Relaxed structures from a DFT study of SiGe (F-43m) with O on 6.25% of the Si sites (1.5×10²¹ cm⁻³); ordered alloy, periodic array of neutral dopants, at the undoped r2SCAN lattice

They can include metastable forms, forms that only their symmetry keeps from distorting, and reference structures, such as a clean host or a free molecule. Many lattices were held, and may come from another functional.

A doped cell (Ge16Si15O), relaxed in r2SCAN on the undoped crystal's lattice:
{"group": "R3m", "cell": {"a": 15.689, "c": 9.607}, "sites": [["Ge", "3a", 0, 0, 0.2391], ["Ge", "9b", 0.0015, 0.5007, 0.2508], ["Ge", "9b", 0.0754, 0.1508, 0.9148], ["Ge", "9b", 0.1675, 0.0837, 0.5815], ["Ge", "18c", 0.0846, 0.4146, 0.917], ["O", "3a", 0, 0, 0.9304], ["Si", "9b", 0.001, 0.5005, 0.9997], ["Si", "9b", 0.082, 0.1641, 0.6654], ["Si", "9b", 0.164, 0.082, 0.3318], ["Si", "18c", 0.0892, 0.4211, 0.6669]]}

A doped cell (Ge16Si15O), relaxed in r2SCAN on the undoped crystal's lattice:
{"group": "Fmm2", "cell": {"a": 15.689, "b": 15.689, "c": 11.094}, "sites": [["Ge", "8c", 0, 0.1097, 0.3812], ["Ge", "8c", 0, 0.1308, 0.8695], ["Ge", "8d", 0.1107, 0, 0.114], ["Ge", "8d", 0.1319, 0, 0.6309], ["Ge", "16e", 0.1241, 0.2479, 0.1262], ["Ge", "16e", 0.247, 0.1249, 0.3763], ["O", "4a", 0, 0, 0.1792], ["Si", "4a", 0, 0, 0.7498], ["Si", "8b", 0.25, 0.25, 0.2504], ["Si", "8c", 0, 0.2379, 0.2519], ["Si", "8d", 0.2372, 0, 0.2513], ["Si", "16e", 0.1242, 0.1268, 0.9947], ["Si", "16e", 0.1243, 0.1241, 0.505]]}

A doped cell (Ge16Si15O), relaxed in r2SCAN on the undoped crystal's lattice:
{"group": "I-43m", "cell": {"a": 11.094}, "sites": [["Ge", "8c", 0.1156, 0.1156, 0.8844], ["Ge", "24g", 0.1247, 0.373, 0.627], ["O", "2a", 0, 0, 0], ["Si", "6b", 0, 0, 0.5], ["Si", "24g", 0.0011, 0.2465, 0.2465]]}
